crystal	space group	system	expt.	functional	remark	result
Ga2Al2PAs3	Pmm2	neutral point defect H(i), pure-element reservoirs, 32-atom supercell	-	DFT-HSE06	doubtful: it includes the strain energy of another functional's geometry	defect formation energy 2.20 eV
1T-PdSe2	-	-	-	rVV10	-	density of states within about 0.4 eV of the Fermi level 0.435 states/eV per atom
KHgS	C2/m	-	-	DFT-PBEsol	-	lowest optical phonon at the zone centre (negative if imaginary) 47.42 cm⁻¹
CsScS2	R3m	point defect P(S) (site 2 of 2), site fraction 1/14	-	v2-sregTM	-	net spin moment of the cell 0.999 μB; largest spin moment on one atom 0.280 μB
Hf2SnS5Se	-	point defect In(Hf) (next to 6 S) in a sheet, site fraction 1/6	-	DFT-PBEsol	doubtful	work function 6.39 eV
Nb6Cr7	R-3m	-	-	SevenNet-0 (machine-learned potential)	-	volume 14.9 Å³ per atom
Ca2Pt2GaSn3	Cm	(0 1 0) surface, film thickness 6.6 Å	-	DFT-PBEsol	-	density of states within about 0.2 eV of the Fermi level 0.516 states/eV per atom
NbIrB3	Cmcm	(0 0 1) surface, film thickness 4.7 Å	-	DFT-PBEsol	-	density of states within about 0.2 eV of the Fermi level 0.542 states/eV per atom
La2Ni	C2/m	(1 1 0) surface, film thickness 3.5 Å	-	DFT-r2SCAN	-	calculated band gap 0.00 eV
In3As2Sb	Cmc21	(110) surface, 4.3 Å film	-	mTASK	-	ionization potential 5.28 eV
B3 MgSe	-	-	band gap 4.05 eV (zinc blende, 300 K)	optPBE-vdW	-	calculated widest gap near the Fermi level 2.745 eV; calculated gap between filled and empty levels 2.745 eV
TaNb8	I4/mmm	neutral point defect Va(Nb) (next to 8 Nb), tantalum-rich, 27 atoms/cell	-	DFT-PBEsol	-	defect formation energy 3.00 eV
Cu2CoSnSe4	I-42m	-	-	DFT-HSE06	-	calculated widest gap near the Fermi level 1.187 eV; calculated gap between filled and empty levels 1.187 eV; largest spin moment on one atom 2.579 μB
Cu2TeSe3	Cc	(0 1 0) surface, film thickness 17.1 Å	-	DFT-r2SCAN	-	surface energy 0.21 J/m²
Rb2LiVS4	Fddd	(0 1 0) surface, film thickness 13.0 Å	-	DFT (LDA)	-	electron affinity 3.82 eV
Pd3Ni4	R3m	(11-20) surface, film thickness 5.2 Å	-	DFT-PBEsol	-	net moment 0.58 μB per atom
Ti2Ta2Zn	Fmmm	-	-	DFT-r2SCAN	-	lattice constant a 3.584 Å; lattice constant b 4.300 Å; lattice constant c 21.94 Å; density 10.27 g/cm³; mean distance to the nearest neighbour 2.776 Å; shortest distance between two atoms 2.761 Å
ZnSi2O5	Cmcm	(001) surface, 9.7 Å film	-	DFT-HSE06	-	calculated band gap 4.93 eV
CdSnAsSb	Cc	(0 1 0) surface, film thickness 9.0 Å	-	PET-MAD-S 1.6+D3(BJ) (machine-learned potential)	-	surface energy 0.61 J/m²
chalcopyrite CuAlSe2	-	point defect Ti(Cu), site fraction 1/10	-	DFT-HSE06	-	largest spin moment on one atom 1.604 μB
RhNi3	Pmmn	(0 0 1) surface, film thickness 8.8 Å	-	DFT-r2SCAN	-	surface energy 2.24 J/m²
wurtzite-stannite Cu2HgGeS4	-	-	-	DFT-PBEsol	-	calculated gap between filled and empty levels 0.076 eV
Ti5C4O	Immm	(0 0 1) surface, film thickness 7.6 Å	-	DFT-r2SCAN	-	surface energy 3.57 J/m²
Fe3Sn	P63/mmc	-	ordered moment 2.2 μB (for Fe, saturation magnetisation)	TASK	-	density of states within about 0.4 eV of the Fermi level 0.488 states/eV per atom; spin polarisation near the Fermi level -34.88 %; largest spin moment on one atom 2.738 μB